Computed values

formula; space group; system; lab value; method; remark; result
TlU₂Se₆; Immm; +2.4% biaxial strain in the (001) plane; -; DFT-HSE06; -; "near-Fermi-level density of states (DOS, window half-width ≈ 0.2 eV) 0.088 states/eV per atom; spin polarisation in the vicinity of the Fermi level 6.26 %; maximum site-projected spin moment 1.927 μB"
MgSn3O4; I4mm; +2.4% shear strain between [110] and [001]; -; r2SCAN+D3(BJ); -; "directionally averaged hole effective mass (harmonic mean) 0.931 m₀; strain energy Es 0.553 meV/atom; shearing stress (τ) 0.428 GPa"
C₁₀H₂₀MgO₁₂; P1̄; at 1 GPa; -; HLE17; doubtful; directionally averaged hole effective mass (harmonic mean) 5.544 m₀
W₃VS₄Te₄; Pm; -; -; rev-vdW-DF2; -; formation energy from the elements -0.50 eV/atom
In₆BAsP₂Sb₄; Cm; -; -; PET-MAD-S 1.6 (machine-learned potential); without LO-TO splitting; highest phonon wavenumber at q = 0 (without LO–TO splitting) 609 1/cm
Ag₂SmLiP₂; P3̄m1; -; -; DFT-PBEsol; -; "near-Fermi-level density of states (DOS, window half-width ≈ 0.2 eV) 1.637 states/eV per atom; spin polarisation in the vicinity of the Fermi level 88.37 %; maximum site-projected spin moment 5.298 μB"
NiPdMn₂Sb₂; R3m; +2% biaxial strain in the (0001) plane, other dimensions held; -; DFT-PBEsol; -; total magnetic moment per atom 1.34 μB per atom
LiNbPtZn; F-43m; -; -; HSE12s; -; "computed lowest direct band-gap energy E_dir 1.290 eV; directionally averaged hole effective mass (harmonic mean) 0.265 m₀"
NiAl4; I4/m; -1.2% biaxial strain in the (001) plane; -; DFT-HSE06; -; mean atomic volume 14.2 Å³/atom
γ-brass In₄Au₉; -; -1.5% biaxial strain in the (001) plane; -; PET-OMat-S (machine-learned potential); -; "strain energy Es 0.791 meV/atom; average in-plane stress (σxx + σyy)/2 (tensile > 0) -0.377 GPa"
Ni₂NpGe₂; P4/mmm; +0.5% uniaxial strain along [001]; -; DFT-PBEsol; doubtful; σ (uniaxial, tension positive) 0.533 GPa
MgLuPd4In2; R-3m; +1.5% uniaxial strain along [0001]; -; DFT-r2SCAN; -; average strain perpendicular to the loading direction -0.442 %
Zn₅Au₄; I4/mmm; -; -; DFT-PBEsol; -; near-Fermi-level density of states (DOS, window half-width ≈ 0.2 eV) 0.222 states/eV per atom
rock-salt CdTe; Fm3̄m; +1.5% biaxial strain in the (110) plane; unstrained CdTe (F-43m): volume 34.01 Å³/atom (diffraction); AM05; -; mean atomic volume 27.7 Å³/atom
Al₄Ir₆Rh₃Ag₃; Cm; at 8 GPa; -; DFT-r2SCAN; -; "a-axis length 10.66 Å; lattice parameter b 7.926 Å; length of lattice vector c 7.147 Å; crystallographic density Dx 13.97 g/cm³; average distance from each atom to its closest neighbor 2.545 Å; distance from aluminum to the closest atom in its first coordination shell 2.466 Å"
DyCu2Si2; I4/mmm; +2% uniaxial strain along [001], other dimensions held; -; DFT-PBEsol; doubtful: the run may have ended in a false, metastable or unconverged electronic or spin state; total magnetic moment per atom 0.94 μB per atom